Calculated properties

RbKNaSb in P-6m2 was studied in PBEsol, where its electron band mass equals 0.11 mₑ.

V5Mn4Cu intermetallic in P4/mmm was studied in r2SCAN, where its length of lattice vector a equals 2.869 angstrom, its lattice parameter c equals 14.39 angstrom, its ρ_calc equals 7.541 g/cc, its mean nearest-neighbour distance equals 2.470 angstrom, its shortest Cu–X distance (X in the first shell) equals 2.550 angstrom and its maximum distance from Cu to its first-shell neighbors equals 2.905 angstrom.

Within DSH, InVO4 (indium vanadium oxide) in Cmcm (under an applied pressure of 15 GPa) is found to have a calculated band-gap energy of 4.68 eV.

Within r²SCANh, Cs1 H3 O10 S2 Zn2 in C2/m is found to have a calculated band-gap energy of 5.70 eV.

As2 Ge1 Mg1 in I-42d (under an applied pressure of 2 GPa) was studied in PBEsol, where its electron band mass equals 0.08 mₑ.

Within r2SCAN, InGaAl2P4 (indium gallium aluminum phosphide) in R3m is found to have an E_form of -0.57 eV per atom.

Hf7Mn2 intermetallic in C2/m was studied in TM, where its DOS near EF (about ±0.2 eV) equals 0.740 states/eV per atom.

Within LDA, S6 Se2 V1 W3 in P3m1 (under an applied pressure of 1 GPa) is found to have a calculated band-gap energy of 0.00 eV.

Within BEEF-vdW, Br5 Cr1 Cs2 O1 in I4mm (remark: doubtful) is found to have an electron band mass of 7.22 mₑ.

Within MS0, LaCo2Ge2 (lanthanum cobalt germanide) in I4/mmm is found to have a DOS near EF (about ±0.4 eV) of 0.494 states/eV per atom.

Within PBEsol, Cu2 Mn1 S3 Se1 Si1 in Cm (at the lattice parameters of Cu2CdSiS3Se) is found to have a compression modulus of 67 GPa.

Within PET-MAD-S 1.6 (machine-learned potential), Ag5F4Br in I4/m is found to have a lowest ω_opt(Γ) (< 0 if imaginary) of -41.02 cm⁻¹.

Within r²SCAN+D3(BJ), MgSe2 (magnesium selenide) in P63/mmc (remark: doubtful: the cell's symmetry or starting geometry may have kept it from a lower structure) is found to have a DOS near EF (about ±0.2 eV) of 0.592 states/eV per atom and an energy per atom referenced to the Pa-3 structure of 639.8 meV per atom.

Within HISS, cubic ZnTe (shear strain of +2.4% between the [110] and [001] directions) is found to have an electron band mass of 0.13 mₑ. Experimentally, unstrained ZnTe (F-43m) has an electron mass of 0.124 m_e (conduction band edge).

Ga2 S1 Se1 in R3m was studied in PBEsol+D3 (remark: without LO-TO splitting), where its highest phonon wavenumber at q = 0 (without LO–TO splitting) equals 342 cm⁻¹. Experimentally, GaSe0.5S0.5 (alloy, layered hexagonal, P63/mmc) has a highest zone-centre phonon of 340 cm⁻¹ (Raman spectroscopy).

Within r2SCAN, CsBaHgBi in F-43m is found to have an E_form of -0.68 eV per atom.